{"compound": "La2BiTe", "space_group": "Cmme", "system": "+1.5% biaxial strain in the (001) plane", "method": "r²SCAN", "cell volume per atom [A^3/atom]": 36}
{"compound": "Ca2AgBiTe4", "space_group": "No. 10", "method": "WC", "computed band gap [eV]": 0.4}
{"compound": "Ce2Ir3PdSi4", "space_group": "No. 115", "system": "P = 2.5 GPa", "method": "HSE12", "magnetization M [μB per atom]": 0.2}
{"compound": "M'-type lutetium tantalate", "method": "HSEsol", "computed E_g^dir [eV]": 5.926}
{"compound": "Ni2In", "space_group": "No. 63", "system": "-1.5% strain applied along the [100] axis", "method": "MS2", "density of electronic states g(E) within roughly 0.2 eV on either side of the Fermi level [states/eV per atom]": 0.744}
{"compound": "Mg4CuGa", "space_group": "No. 97", "method": "GGA-PBEsol", "cell volume per atom [A^3/atom]": 19}
{"compound": "Na2ZnMnCl6", "space_group": "R3", "method": "GGA-PBEsol", "largest on-site spin moment [Bohr magnetons]": 4.392, "magnetocrystalline anisotropy per atom (positive favours an easy axis over an easy plane) [meV per atom]": -0.001, "volumetric magnetocrystalline anisotropy K_mc (positive for easy axis, negative for easy plane) [MJ/m³]": -0.009, "element-resolved orbital moment for the most magnetic element [Bohr magnetons]": 0.003}
{"compound": "BaSr2GaO4F", "space_group": "No. 140", "method": "SevenNet-l3i5+D3(BJ) (machine-learned potential)", "bulk elastic modulus [GPa]": 88}
{"compound": "SrAlB2O6", "space_group": "R-3", "system": "at 4 GPa", "method": "r²SCAN", "a [Å]": 4.858, "unit-cell parameter c [Å]": 15.33, "ρ [g cm⁻³]": 3.692, "average nearest-neighbor distance [Å]": 1.533, "shortest center-to-vertex distance in the Sr coordination polyhedron [Å]": 2.601, "longest Sr bond length in the first coordination shell [Å]": 2.601}
{"compound": "NaCdF3", "space_group": "No. 161", "system": "-1% strain applied along the [11-20] axis", "method": "DD-PBE0", "computed band gap [eV]": 8.3}
{"compound": "Magnéli phase Ti9O17", "method": "r²SCAN", "density of electronic states g(E) within roughly 0.4 eV on either side of the Fermi level [states/eV per atom]": 0.512}
{"compound": "molybdenum diphosphide", "space_group": "No. 36", "method": "r2SCAN+D3(BJ)", "density of electronic states g(E) within roughly 0.2 eV on either side of the Fermi level [states/eV per atom]": 0.156}
{"compound": "C3F6", "space_group": "No. 2", "system": "P = 2 GPa", "method": "r2SCAN+D3(BJ)", "computed E_g^dir [eV]": 5.403}
{"compound": "Fe6GaCd", "space_group": "P4/mmm", "method": "optB86b-vdW", "magnetization M [μB per atom]": 1.8}
{"compound": "IrAuF6", "space_group": "No. 148", "method": "r²SCAN", "computed band gap [eV]": 0.0}
{"compound": "TiPdGe", "space_group": "No. 62", "method": "r²SCAN", "a [Å]": 6.402, "b [Å]": 3.845, "unit-cell parameter c [Å]": 7.555, "ρ [g cm⁻³]": 8.105, "average nearest-neighbor distance [Å]": 2.524, "minimum distance from Pd to any other atom [Å]": 2.458, "experiment": "a = 6.371, b = 3.857, c = 7.537 Å (X-ray diffraction, on the paper's own axes)"}
{"compound": "BaAlGeH", "space_group": "No. 156", "system": "+1.5% strain applied along the [0001] axis", "method": "LDA", "reciprocal of the direction-averaged inverse hole effective mass [m_0]": 0.582, "strain energy per atom [meV per atom]": 0.690, "σ_uniaxial (tensile > 0) [GPa]": 0.828}
{"compound": "CsNaOsO4", "space_group": "I-4", "method": "BLYP", "VRH shear modulus G [GPa]": 5.96, "isotropic Young's modulus in the Voigt–Reuss–Hill (VRH) scheme [GPa]": 15.62, "C11 [GPa]": 27.06, "C12 [GPa]": 4.19, "C13 [GPa]": 9.40}
{"compound": "SrRu2Se6", "space_group": "P-31m", "method": "vdW-DF3-opt1", "density of electronic states g(E) within roughly 0.2 eV on either side of the Fermi level [states/eV per atom]": 0.374}
{"compound": "RuPtCoAl3", "space_group": "No. 99", "system": "+1.5% (001) biaxial strain", "method": "PET-OMat-S (machine-learned potential)", "cell volume per atom [A^3/atom]": 14}
{"compound": "TlCuO2", "space_group": "No. 194", "method": "r²SCAN", "cell volume per atom [A^3/atom]": 15}
{"compound": "Pb3S2Br2", "space_group": "No. 12", "method": "GGA-PBEsol", "remark": "doubtful", "average high-frequency dielectric constant": 7.938, "direction-averaged n(0)": 2.817}
{"compound": "Ba2Cd2AsSbF2", "space_group": "No. 99", "method": "r²SCAN", "cell volume per atom [A^3/atom]": 25}
{"compound": "RuCuAl4", "space_group": "No. 12", "method": "HSE", "remark": "doubtful: it includes the strain energy of another functional's geometry", "ΔE_f [eV/atom]": -0.5}
{"compound": "TaPt", "space_group": "No. 221", "method": "HSE", "density of electronic states g(E) within roughly 0.2 eV on either side of the Fermi level [states/eV per atom]": 1.075, "Fermi velocity averaged over the Fermi surface [10⁵ m/s]": 5.104}
{"compound": "Zn8SeTe7", "space_group": "No. 25", "system": "+3.6% [100]/[001] shear strain", "method": "BEEF-vdW", "remark": "doubtful", "Im(ñ) at 193 nm": 2.459}
{"compound": "WMn2In", "space_group": "No. 123", "method": "rMS-RPBEl", "magnetization M [μB per atom]": 1.3}
{"compound": "InGa4Al2N7", "space_group": "No. 160", "method": "SevenNet-0 (machine-learned potential)", "VRH shear modulus G [GPa]": 83.46, "isotropic Young's modulus in the Voigt–Reuss–Hill (VRH) scheme [GPa]": 216.6, "C11 [GPa]": 312.6, "C12 [GPa]": 119.9, "C13 [GPa]": 96.64, "C33 [GPa]": 352.4}
{"compound": "CaPd2GeSi", "space_group": "P4/nmm", "method": "GGA-PBEsol", "ΔE_f [eV/atom]": -0.8}
{"compound": "URuB4", "space_group": "No. 65", "system": "+3% strain applied along the [001] axis", "method": "GGA-PBEsol", "computed band gap [eV]": 0.0}
{"compound": "tantalum disulfide", "space_group": "No. 166", "method": "TM", "density of electronic states g(E) within roughly 0.2 eV on either side of the Fermi level [states/eV per atom]": 0.519}
{"compound": "MgNb2B6", "space_group": "No. 191", "method": "GGA-PBEsol", "ΔE_f [eV/atom]": -0.6}